Calculations on Y4Sc2O9 (C2/m) with r2SCAN meta-GGA yield a magnetic moment of 0.00 μB per atom.
Calculations on CoMnO4 (Pmc21) with r2SCAN+U+rVV10 yield a volume of 10.2 Å³ per atom.
Calculations on a neutral vacancy on the carbon sublattice (V_C) in TiTa5C4 (C2/m) with r2SCAN with the RPA's correction yield an energy of a vacancy of the most electronegative element with the RPA's correction of 1.86 eV.
Calculations on Hf2Pb2C (R-3m) with vdW-DF-cx yield a calculated band gap of 0.00 eV.
Calculations on Cd7Zn24GaPTe31 (R3m) with HSEsol yield a volume of 28.9 Å³ per atom.
With DFT (PBEsol), we obtain for the (332) surface plane of Zr4NiGe (I422) (spin-paired calculation) a surface energy of 1.95 J/m².
Calculations on Ti3W7N12 (P-31m) with r2SCAN meta-GGA yield a volume of 10.3 Å³ per atom.
With an estimate of Ce³⁺'s light (PBEsol ΔSCF and a learned potential's force constants), we obtain for BaCa4Si2N6 (C2/c) an estimated Stokes shift of Ce³⁺ of 0.60 eV and an estimated width of each of Ce³⁺'s two emission bands at 300 K of 320 meV.
With r2SCANh, we obtain for Ba3MoO6 (P21/c) a calculated band gap of 3.37 eV.
With r2SCAN meta-GGA, we obtain for Zr3TlP2S2 (R-3m) a density of 5.88 g/cm³, an energy above competing phases of 33 meV/atom, a cohesive energy of 5.42 eV/atom and a states at Fermi level of 0.53 per eV per atom.
With r2SCAN meta-GGA, we obtain for the (210) surface plane of TaWB2 (P21/m) a work function of 4.47 eV.
With r2SCAN meta-GGA, we obtain for ScHf2Ti6N11 (C2/m) a formation energy of -1.81 eV per atom.